crystal & symmetry & system & functional & remark & result & experiment \\
\hline
Bi₂Te₃ & - & ultrathin sheet & DFT (PBE) & - & lattice parameter a 4.419 angstrom; average nearest-neighbor distance 3.119 angstrom; z_max − z_min of the atomic positions 7.569 angstrom; minimum first-shell distance around Bi 3.078 angstrom; maximum first-shell Bi–neighbour separation r_max 3.280 angstrom & - \\
AlAs₄Ga₂In & R3m, no. 160 & -2% uniaxial strain along [0001] & DFT (PBE) & - & energy relative to the unstrained structure 3.581 meV per atom; stress along the uniaxial loading direction (positive for tension) -2.237 GPa & - \\
B2 NiMn & Pm-3m & at 8 GPa & DFT (PBE) & - & electronic density of states at the Fermi level N(EF) 0.801 states/eV per atom; average electron speed at the Fermi level 3.462 10⁵ m/s; spin polarisation in the vicinity of the Fermi level -70.27 %; largest atomic spin magnetic moment 3.353 μ_B & - \\
BiFO & R3̄m, no. 166 & -2.4% biaxial strain in the (0001) plane & DFT-LDA & - & theoretical Eg (direct) 3.059 eV & unstrained BiFO (P4/nmm): band gap 3.64 eV (optical gap) \\
O₆TiZn₂Zr & C2/m, no. 12 & +2% biaxial strain in the (001) plane & DFT (PBE) & - & energy relative to the unstrained structure 6.849 meV per atom; mean in-plane normal stress in the tension-positive convention 4.222 GPa & - \\
I₂PRb₅ & P4/mmm, no. 123 & - & DFT (PBEsol) & - & volume 61 Å³ per atom & - \\
Sb2Se2Te & R3m & +2% biaxial strain in the (0001) plane & PBE+D3(BJ) & - & strain perpendicular to the (0001) plane -2.185 % & - \\
CdTe₂Zn & P3m1, no. 156 & - & DFT (PBEsol) & - & volume 31 Å³ per atom & - \\
C₂Na₂Pd & P3̄m1, no. 164 & at 10 GPa & rSCAN & - & harmonic average of the effective mass of holes over crystal directions 1.532 m_0 & - \\
zircon-type ScPO4 & I41/amd & +0.5% biaxial strain in the (001) plane & DFT (PBEsol) & - & harmonic average of the effective mass of holes over crystal directions 2.419 m_0; energy relative to the unstrained structure 0.272 meV per atom; mean in-plane normal stress in the tension-positive convention 1.270 GPa & - \\
MoO₁₂W₃ & I4mm, no. 107 & +2.4% biaxial strain in the (001) plane & DFT (PBEsol) & doubtful: the gap is so narrow that the bands may be inverted & harmonic average of the effective mass of holes over crystal directions 1.746 m_0 & - \\
AlN₂Zr & P3̄m1, no. 164 & on the lattice of AlMoN2 & DFT-LDA & - & density of states N(E) averaged over approximately EF ± 0.2 eV 0.206 states/eV per atom; average electron speed at the Fermi level 7.857 10⁵ m/s & - \\
ZrGe2SiO8 & Cmmm & - & PET-MAD-S 1.6+D3(BJ) (machine-learned potential) & - & volume 10 Å³ per atom & - \\
HfO₆Pb₂Sn & Pmm2, no. 25 & - & r2SCAN meta-GGA & - & harmonic average of the effective mass of holes over crystal directions 0.674 m_0 & - \\
tetragonal OSZr & - & +1.5% biaxial strain in the (001) plane & DFT (PBEsol) & - & harmonic average of the effective mass of holes over crystal directions 0.455 m_0 & - \\
Al₂GaN₄Sc & Pm, no. 6 & +2.25% uniaxial strain along [010] & PET-MAD-S 1.6 (machine-learned potential) & - & energy relative to the unstrained structure 4.501 meV per atom; stress along the uniaxial loading direction (positive for tension) 5.472 GPa & - \\
Al₂GaIn₂P₅ & R3m, no. 160 & - & HSEsol & - & theoretical band gap Eg 1.8 eV & - \\
Ti2CN & P3m1 & +2.4% uniaxial strain along [0001] & GFN1-xTB (tight binding) & - & energy relative to the unstrained structure 5.732 meV per atom; stress along the uniaxial loading direction (positive for tension) 7.546 GPa & - \\
PtPdSi2 & Pmn21 & +2% biaxial strain in the (010) plane & TPSS & - & density of states N(E) averaged over approximately EF ± 0.2 eV 0.287 states/eV per atom & - \\
SnSi2CGe2 & Imm2 & - & DFT (PBEsol) & - & volume 19 Å³ per atom & - \\
TiSi2O6 & C2 & on the lattice of SnSi2O6 & HSE06 hybrid DFT & - & theoretical Eg (direct) 6.240 eV & - \\
PbBi2Te4 & - & sheet & r2SCAN meta-GGA & - & average in-plane Young's modulus Y2D 75.42 N/m & - \\
Cr₃Sb₄W & P2/m, no. 10 & - & SCAN & doubtful: it includes the strain energy of another functional's geometry & formation energy 0.1 eV per atom & - \\
Hf₂O₈TiV & P2, no. 3 & - & DFT (PBEsol) & - & theoretical band gap Eg 0.0 eV & - \\